Task: estimate the HSE06 at r2SCAN's lattice result for a pair made of a substitutional magnesium impurity at the zinc site and hydrogen at an interstitial site in ZnO (defect charge +1, Cs point symmetry).
Answer: H–O bond length at the defect 0.959 Å, d(H···O) from the defect H to the closest acceptor it faces 2.603 Å and ⟨d(Mg–O)⟩ over 4 O neighbors of the defect Mg 1.960 Å

Q: What does HSE06 (relaxed in HSE06) give for interstitial H in amorphous Ga-Zn oxide (Ga:Zn = 1:5) (150-atom sample no. 2) (remark: a learned potential made the glass; not checked against measurements; the RPA puts such levels lower in energy)?
A: The E_CBM − ε(+1/-1) for the lowest-energy site at each q (hydride only at q = -1) is -0.34 eV and the defect level +1/-1 below EC (positive = below the CBM), with each charge state at its minimum-energy site is -0.34 eV.

Task: estimate the PBEsol on HSE06 geometries result for a substitutional titanium impurity at the silicon site in beta-Si3N4 [P63/m, no. 176] (charge -1, spin 1/2, about Cs symmetry, nucleus: Si with 4 N at 1.67 to 1.74 Å, 2.99 Å from the atom with the most spin, mean of 2 alike) (remark: the isotropic part lacks core polarization).
Answer: isotropic hyperfine constant a(²⁹Si) -50.2 MHz and silicon-29 dipolar hyperfine coupling constant (A∥ − A_iso)/2 -2.12 MHz

Task: estimate the B2GP-PLYP-D3(BJ)//ωB97X-D3(BJ) result for the gas-phase dissociation ZnMe(CH2Ph) → ZnMe + CH2Ph (remark: not checked against measurements; spin-contaminated).
Answer: BDE(0 K) 2.74 eV

Q: What does RPBE on rescaled r2SCAN geometries give for a free-standing 0.56 nm diameter [001] nanowire of TiSi2 [Fddd] (with a the shortest axis and c the longest, 15 atoms per repeat, as Ti5Si10) (remark: partly reconstructed from the ideal cut)?
A: The calculated energy gap is 0.05 eV.
As measured, undoped TiSi2 (Fddd) has a band gap of 0 eV (a metal, no gap).

Task: estimate the a collision-limit estimate on r2SCAN-D4//PBE0-D3(BJ) result for the gas-phase reaction Zr(NMe2)3(NEt2) → Zr(NMe2)2(NEt2) + NMe2 (remark: not checked against measurements).
Answer: log10 of the upper limit to the high-pressure-limit rate constant (s⁻¹) at 200 °C -18.0, log10 of the upper limit to the high-pressure-limit rate constant (s⁻¹) at 300 °C -11.4 and log10 of the upper limit to the high-pressure-limit rate constant (s⁻¹) at 400 °C -6.8

Q: What does transition-state theory on r2SCAN+rVV10 (no better than guessing on published processes) give for the initial uptake of tricarbonyl(cycloheptatriene)molybdenum after the inhibitor butanal (100 Pa; a layer with a one-molecule gap in each cell wherever it stays) on uncovered TiN(100) compared with amorphous Al2O3 having an OH density of 7.2 nm⁻² (precursor pressure at the surface 10 Pa) (remark: this method missed its lab check on sticking probabilities; first steps on ideal surfaces, not a film's selectivity; one patch of a glass that a learned potential made; the slab has a lower form; this approach missed its lab check on selectivity; uptake on Al2O3 is rough; uptake on TiN(100) is rough)?
A: The log10 of the uptake rate ratio, TiN(100) versus Al2O3, 150 °C is -12.2, the log10 of the uptake rate ratio, TiN(100) versus Al2O3, 250 °C is -9.5 and the log10 of the uptake rate ratio, TiN(100) versus Al2O3, 350 °C is -7.8.

Q: What does rev-vdW-DF2 give for the reaction Ta(N(CH3)2)2(NH3)* → Ta(HN(CH3)2)(N(CH3)2)(NH2)* on N-terminated ε-TaN(10-11)?
A: The N-H bond length in the transition state (breaking bond) is 1.32 Å, the N-H separation at the saddle point for the nascent bond is 1.30 Å, the abs(ν_imag) at the TS, rigid slab is 1266 cm-1, the q_Bader(ads) at the TS is 0.66 e and the ZPE correction to the forward barrier is -0.13 eV.

Q: What does harmonic transition-state theory on optB88-vdW//rev-vdW-DF2 give for the reaction AlH3(N(CH3)3)* → AlH2(N(CH3)3)* + H* on Ir(111) precovered with 11.6 Al per nm² (1.03 nm² cell) (remark: the same calculation in rev-vdW-DF2 missed its lab check on clean surfaces' barriers; the surface itself rearranges; an adsorbed state may be short-lived; the search may have missed a lower arrangement of the layer; no saddle, as the path falls straight to the products; may be too fast, as any rise to the separated fragments isn't counted)?
A: The decadic logarithm of the forward rate coefficient in s⁻¹ at 200 °C is 13.0, the decadic logarithm of the forward rate coefficient in s⁻¹ at 300 °C is 13.1 and the decadic logarithm of the forward rate coefficient in s⁻¹ at 400 °C is 13.1.

Task: estimate the DD-r2SCAN + one-dimensional multiphonon theory with HSE06 coupling result for a substitutional mercury impurity at the silicon site in zincblende Si0.5Ge0.5 (ordered-alloy cell, N↑ − N↓ equivalent to 3 μB with defect charge +1 and 2 μB with defect charge 0) (remark: the spin is unsure; such values missed their lab check badly, and real capture can be far faster).
Answer: direct MPE hole capture cross section at 300 K (initial charge 0) 1.5e-14 cm²

Q: What does optB88-vdW//rev-vdW-DF2 give for CH3N(C)CH2CN(CH2)CH3* + O* -> CH3N(C)CH2CN(CH)CH3* + OH* on Ni (111) (remark: not checked against measurements)?
A: The energy of reaction with all species adsorbed separately is 0.23 eV.

Task: estimate the ωB97X-D3(BJ) result for gaseous Mo(C4H6)(CO)4⁻ (doublet, rearranged, anion of: (butadiene)tetracarbonylmolybdenum).
Answer: Mo partial atomic charge (Hirshfeld) 0.24 e and Hirshfeld atomic spin population of molybdenum 0.13

Q: What does LAK on r2SCAN geometries give for a Zn atom (bonded to 4 O at 1.86 to 2.15 Å) in amorphous phase of In-Ga-Zn-O with 1:2:1 cation stoichiometry (defect-free, melt-quenched sample 3) (remark: such values missed their lab check; a learned potential made the glass; the sign means little, as η is near 1)?
A: The ⁶⁷Zn NQCC (C_Q) is -41.0 MHz.

Task: estimate the HSE06 (partly with r2SCAN force constants) + T-matrix and Boltzmann transport result for a substitutional tellurium impurity at the carbon site in 4H-SiC (4H polytype, quasi-cubic C site, charge q = 0, defect density 1 × 10²⁰ cm⁻³) (remark: the same calculation in r2SCAN missed its lab check; from a small supercell, whose images affect the defect strongly).
Answer: average phonon-defect scattering rate at 2 THz 2.3 ns⁻¹, average phonon-defect scattering rate at 3 THz 35 ns⁻¹, average phonon-defect scattering rate at 4 THz 750 ns⁻¹, average phonon-defect scattering rate at 6 THz 87 ns⁻¹, average phonon-defect scattering rate at 8 THz 120 ns⁻¹ and average phonon-defect scattering rate at 12 THz 140 ns⁻¹

Q: What does r2SCAN+rVV10 give for polar orthorhombic (Pca2_1) HfO2, Gd on 12.5% of cation sites, Si on 6.25% of cation sites, compensating O vacancies on 3.12% of O sites (zero external stress, one Hf26Gd4Si2O62 SQS supercell, one domain, index 1 for the long axis and 3 for the polar axis, pointing along P relative to fluorite) (remark: not checked against measurements; the polar phase is strongly distorted)?
A: The 31 component of the piezoelectric strain tensor d is -35.6 pm/V, the 32 component of the piezoelectric strain tensor d is -7.7 pm/V, the 15 component of the piezoelectric strain tensor d is -1.3 pm/V and the 24 component of the piezoelectric strain tensor d is 5.8 pm/V.

Task: estimate the r2SCAN+rVV10 result for regular Al-O bond near the a-Al2O3/a-InGaZnO4 interface (0.3 Å into the amorphous InGaZnO4 from interface 1, total charge 0, reaction: among the atoms of Al-O + H2, a step that breaks In-O, Zn-O, Zn-O and H-H and forms Zn-O, Zn-H, Zn-O and O-H) (remark: one path at one site in one model; not checked against measurements).
Answer: initial-state energy, EIS, with the lone neutral site and H2 in the gas phase as the energy zero 0.23 eV and energy of the final state with respect to the neutral site plus free H2 1.09 eV

Q: What does TASK give for an N dangling bond bonded to two Si, close to the interface of Si2N2O on (001) Si (at a depth of 0.4 Å in amorphous Si2N2O from interface 1) (remark: one site in one model; one charge is only metastable; the defect moves or rebonds away from this site; a nearby site is lower; a lower state of another sort isn't counted; the same calculation in HSE06 missed its lab check)?
A: The ε(0/-1) − E_VBM, Si is 1.31 eV.

Task: estimate the ωB97M-V//PBE0-D3(BJ) result for the gas-phase reaction SiH4 + NH3 → SiH3(NH2) + H2.
Answer: 298 K reaction enthalpy -30.1 kJ mol⁻¹, reaction Gibbs energy, ΔrG, at T = 298 K and p = 1 bar -29 kJ mol⁻¹, reaction Gibbs energy, ΔrG, at T = 500 K and p = 1 bar -30 kJ mol⁻¹ and reaction Gibbs energy, ΔrG, at T = 700 K and p = 1 bar -32 kJ mol⁻¹

Q: What does HSE06 on r2SCAN geometries give for a Zn atom (bonded to 4 O; 3.33 Å from the defect) at interstitial H (charge -1; as a hydroxyl; nearest metals Zn at 2.6 Å, In at 2.7 Å, In at 2.8 Å, Zn at 2.9 Å and Zn at 2.9 Å) in amorphous In-Zn mixed oxide with a molar In-to-Zn ratio of 1:3 (remark: such values missed their lab check; a learned potential made the glass; it may ionize in a larger cell; metals trap two of the electrons, and in HSE06 such forms are almost never as stable as charge +1)?
A: The ⁶⁷Zn NQCC (C_Q) is 23.2 MHz.

Task: estimate the r2SCAN with HSE06 band edges result for phosphorus at an interstitial site in monoclinic HfO2 [P21/c, no. 14] (remark: a lower state may be missing; such peaks were too low in GaN).
Answer: peak photon energy emitted if hole capture by the -3 charge state is radiative 2.87 eV

Q: What does r2SCAN+rVV10 give for the tetragonal (P42/nmc) phase of Hf0.5Zr0.5O2 doped with Zn on 3.12% of cation sites, with 1.56% of the O sites vacant for charge compensation (Zr16Hf15ZnO63 SQS supercell, one configuration, matched to the polar phase's (111) plane at 0% biaxial strain, own lowest-energy orientation) (remark: this method missed its lab check)?
A: The εr^S (static, mean) is 54.3, the strain-clamped static relative permittivity normal to the film, c axis at about 55° to the normal is 63.0, the smallest principal component of the clamped static dielectric tensor is 19.2, the intermediate principal value of the clamped static dielectric tensor is 62.1 and the maximum principal value of the clamped static dielectric tensor (constant strain) is 81.6.

Q: What does ωB97X-D3(BJ) give for the gas-phase reaction Hf(CH3)2Cp2 + cyclo[OSiH2OSiH2] → Hf(OSiH2OSiH2CH3)(CH3)Cp2 (second reactant: a molecular model of a siloxane ring of two Si; surface modeled: silica)?
A: The activation entropy ΔS‡ at 298 K and 1 bar for the singlet pathway from isolated reactants is -203.4 J/(mol K) and the zero-point energy correction to the activation enthalpy from separated reactants (singlet pathway) is 12.6 kJ mol⁻¹.

Q: What does r2SCAN+rVV10//rev-vdW-DF2 give for the reaction Co(acac)3* → Co(CH3C(O)CHC(CH2)O)(acac)2* + H* on Si-terminated CoSi2(111) (acac: acetylacetonate) (remark: this method puts whole depositions too far uphill)?
A: The energy of reaction with all species adsorbed separately is -1.04 eV.

Q: What does LC-ωPBE-D3(BJ)/SMD//B3LYP-D4 give for the aqueous oxidation of the Si-H bond of Si(SiH3)2F-H (a cluster model of silicon) by H2O2 (3 further explicit waters, etchant at 1 mol/L, multistep oxidation) (remark: this method missed its lab check; in ωB97M-V/SMD it lies below a neighboring minimum, so is no barrier from that side)?
A: The G(TS1) − G(separated reactants) for Si–O bond formation with H transfer at 25 °C is 33.3 kJ mol⁻¹.

Task: estimate the DD-RSH-CAM result for interstitial Na in GeAsSe [Pnna].
Answer: d_min(Na–Se), q = +1 2.74 Å

Q: What does a collision-limit estimate on CCSD(T)//PBE0-D3(BJ) give for the gas-phase reaction W(CO)5(SMe2) → W(CO)4(SMe2) + CO (remark: not checked against measurements)?
A: The log10 of the upper limit to the high-pressure-limit rate constant (s⁻¹) at 200 °C is -0.4, the log10 of the upper limit to the high-pressure-limit rate constant (s⁻¹) at 300 °C is 2.8 and the log10 of the upper limit to the high-pressure-limit rate constant (s⁻¹) at 400 °C is 5.1.

Q: What does vdW-DF2 give for GeH2 adsorbed on the clean Cu(111) surface (coverage 1.14 per nm², reacted: split into Ge (on Cu) and 2 × H (on Cu), 2 Ge-H bonds opened) (remark: the same calculation in r2SCAN+rVV10 missed its lab check; other products may be lower)?
A: The adsorption energy of the reacted state relative to the gas-phase molecule (negative if exothermic) is -1.73 eV.

Q: What does HSE06 (partly with r2SCAN force constants) + T-matrix and Boltzmann transport give for Zr on In's site in zinc-blende InP [F-43m] (charge +1, no free-carrier scattering, 1e20 defects/cm³) (remark: the same calculation in r2SCAN missed its lab check on dopants that give free carriers)?
A: The lattice thermal conductivity at 300 K with defect scattering from the mass difference only is 62.5 W/(m K).

Q: What does PBEsol ΔSCF on r2SCAN+rVV10 geometries give for a Ru atom (in C5H5Ru; bonded to 5 C, and to 2 O of the surface) of the adsorbed product of the step O-H* + RuCp2 → O-Ru(C5H5)* + CpH on (101) face of alpha-cristobalite SiO2 carrying 4.9 hydroxyls per square nanometre as single silanols (at a coverage of 0.61/nm²) (remark: not checked against measurements; the product may have lower forms; less sure for a transition metal in a compound)?
A: The core-level Ru 3d5/2 binding-energy shift (relative to Ru bonded to 10 C in gaseous RuCp2) is 0.57 eV.

Task: estimate the TASK result for V_O with 2 added H near the a-HfO2/a-In2O3 interface (at a depth of 2.0 Å in amorphous HfO2 from interface 1) (remark: one site in one model; shallow levels aren't counted; the passivant doesn't stay bonded at the defect).
Answer: stable charge state q for any EF in the a-In2O3 gap 4 e

Q: What does PBEsol on rescaled r2SCAN geometries give for F trapped at a vacancy of Ir in IrAl [Pm-3m, no. 221] (remark: not checked against measurements; the real crystal is probably full of vacancies, unlike this ideal one)?
A: The log₁₀ cv for 50% F trapping at 100 °C (cv in vacancies per host atom) is -49.8, the log₁₀ cv for 50% F trapping at 400 °C (cv in vacancies per host atom) is -28.1 and the log₁₀ cv for 50% F trapping at 800 °C (cv in vacancies per host atom) is -18.0.

Task: estimate the ωB97M-V//ωB97X-D3(BJ) result for the reaction V(O)H(g) + e⁻ → VO⁺(g) + H⁻(g) + e⁻ (remark: not checked against measurements).
Answer: 0 K thermochemical limit for the reaction 9.04 eV